* orthorhombic V₂RhPt (#65): MACE-MPA-0 (machine-learned potential) volume 14.0 Å³/atom
* Ce2Ir3PdSi4 (P-4m2): HSE06 hybrid DFT (remark: doubtful) volume 17.4 Å³/atom
* monoclinic CuInCl₄ (#12): PBEsol+D3(BJ) volume 21.2 Å³/atom
* Mg2Pb3Se4Te (Imm2): DFT (PBEsol) volume 34.6 Å³/atom
* rhombohedral MgGd₃O (#166): SevenNet-0 (machine-learned potential) volume 23.4 Å³/atom
* TaWS2Te2 (P3m1), -2.4% biaxial strain in the (0001) plane: rev-vdW-DF2 volume 21.1 Å³/atom
* K3WO4F (P-43m): r2SCAN meta-GGA volume 20.0 Å³/atom
* rhombohedral Sn₂Ge₃Se₃Te₂ (#166): PET-MAD-S 1.6 (machine-learned potential) volume 26.1 Å³/atom
* triclinic C₆H₁₆Ga₂Cl₄N₂ (#2): rVV10 volume 11.2 Å³/atom
* rhombohedral CaCoNi₂Ga₄ (#166): MACE-MPA-0 (machine-learned potential) volume 15.9 Å³/atom
* tetragonal VFeCoSi (#93): PET-OMat-S (machine-learned potential) volume 11.3 Å³/atom
* Ni3P (I-4): r2SCAN meta-GGA volume 10.6 Å³/atom; vs experiment: volume = 10.98 Å³/atom (diffraction)
* C8H14O4 (P1), +1% biaxial strain in the (010) plane: MACE-MPA-0+D3(BJ) (machine-learned potential) (remark: doubtful: it relaxed to a cell whose proportions differ from the given one's by over 8%) volume 9.1 Å³/atom; vs experiment: unstrained C8H14O4 (P1): volume = 8.53 Å³/atom (296 K, diffraction)
* orthorhombic SnGeSeTe (#47): PET-MAD-S 1.6 (machine-learned potential) volume 27.4 Å³/atom
* CsSnH (P21/m): PET-MAD-S 1.6 (machine-learned potential) volume 34.3 Å³/atom
* CsRbO2 (C2/c): SevenNet-l3i5 (machine-learned potential) volume 24.9 Å³/atom
* GaAl3N2P2 (P3m1), +0.75% biaxial strain in the (11-20) plane: DFT (PBEsol) volume 15.4 Å³/atom
* IrIn2 (Fddd), -2.25% uniaxial strain along [100]: HSE06 hybrid DFT volume 19.8 Å³/atom
* tetragonal CaLaZn (#107): vdW-DF-C09 volume 28.5 Å³/atom
* hexagonal Lu₃O (#193): r2SCAN meta-GGA volume 21.5 Å³/atom
* rhombohedral In₄AlSb₂As₃ (#160): DFT-LDA volume 29.1 Å³/atom
* cubic Mn₂CoIn (#216), biaxial ε_∥ = +2.4%, (001) plane: DFT (PBEsol) (remark: doubtful) volume 13.5 Å³/atom
* monoclinic C₄H₆O₂ (#14), at a pressure of 3 GPa: rVV10 volume 7.3 Å³/atom; vs experiment: C4H6O2 (P21/c) at ambient pressure: volume = 8.96 Å³/atom (180 K, diffraction)
* orthorhombic Zr₃AlN (#63), +2% axial strain in the [010] direction: r2SCAN meta-GGA volume 17.7 Å³/atom